| formula | symmetry | case | functional | remark | result | measured |
|---|---|---|---|---|---|---|
| Pd$_2$Ga$_2$Al | P$\bar{3}$m1, #164 | - | optPBE-vdW | - | density of states within about 0.2 eV of the Fermi level 0.249 states/eV per atom | - |
| (010) LuYO$_4$ surface | Cm, #8 | 3.6 Å thick layer | DFT (r2SCAN) | - | ionization potential 4.95 eV | - |
| URh2Ge2 (uranium rhodium germanide) | P4/nmm, no. 129 | - | hybrid DFT (HSE06) | not the ground state | calculated band gap 0.00 eV | URh2Ge2 (phase not stated): band gap 0 eV (a metal, no gap) |
| Mg4Zn3 | P63/m | (10-11) surface, 7.7 Å film | MVS | - | work function 3.33 eV | - |
| Ga3Al2N2Sb3 | Cm | (010) surface, 3.8 Å film | DFT-PBEsol | - | ionization potential 5.19 eV | - |
| Ti4FeZn | P4/mmm | - | DFT (LDA) | doubtful: it includes the strain energy of another functional's geometry | formation energy -0.25 eV per atom | - |
| LaFeIrSi$_2$ | I$\bar{4}$m2, #119 | Ca$_{La}$, sublattice concentration 1/5 | r2SCAN+rVV10+SOC | - | density of states within about 0.4 eV of the Fermi level 0.506 states/eV per atom | - |
| Ba3HfZr2P6 | C2/m | - | vdW-DF3-opt1 | - | density of states within about 0.4 eV of the Fermi level 0.227 states/eV per atom; energy of mixing from BaZrP2 and BaHfP2 in the R-3m structure 0.436 meV/atom | - |
| Zr$_4$TaNb$_3$N$_8$ | Amm2, #38 | O$_{i}$[0], supercell of 32 atoms | optPBE-vdW | - | density of states within about 0.4 eV of the Fermi level 0.354 states/eV per atom | - |
| alpha-NiMoO$_4$ | - | Mn$_{Ni}$ (site 1 of 2), sublattice concentration 1/4 | N12-SX | - | calculated widest gap near the Fermi level 1.887 eV; calculated gap between filled and empty levels 1.887 eV; net spin moment of the cell 11 μB; largest spin moment on one atom 4.378 μB | undoped NiMoO4 (C2/m): band gap 2.2 eV |
| MgZr | - | (001) film, about 10 Å thick ({100} on the underlying cubic axes), with Cd for the outermost Mg | DFT-PBEsol | - | density of states within about 0.2 eV of the Fermi level 1.219 states/eV per atom | - |
| β-BiTaO$_4$ | - | Co$_{Ta}$ (site 1 of 2), sublattice concentration 1/4 | hybrid DFT (HSE06) | - | calculated widest gap near the Fermi level 1.267 eV; calculated gap between filled and empty levels 1.267 eV; net spin moment of the cell 2 μB; largest spin moment on one atom 0.974 μB | undoped BiTaO4 (P-1): band gap 2.77 eV (powder, UV-visible diffuse reflectance) |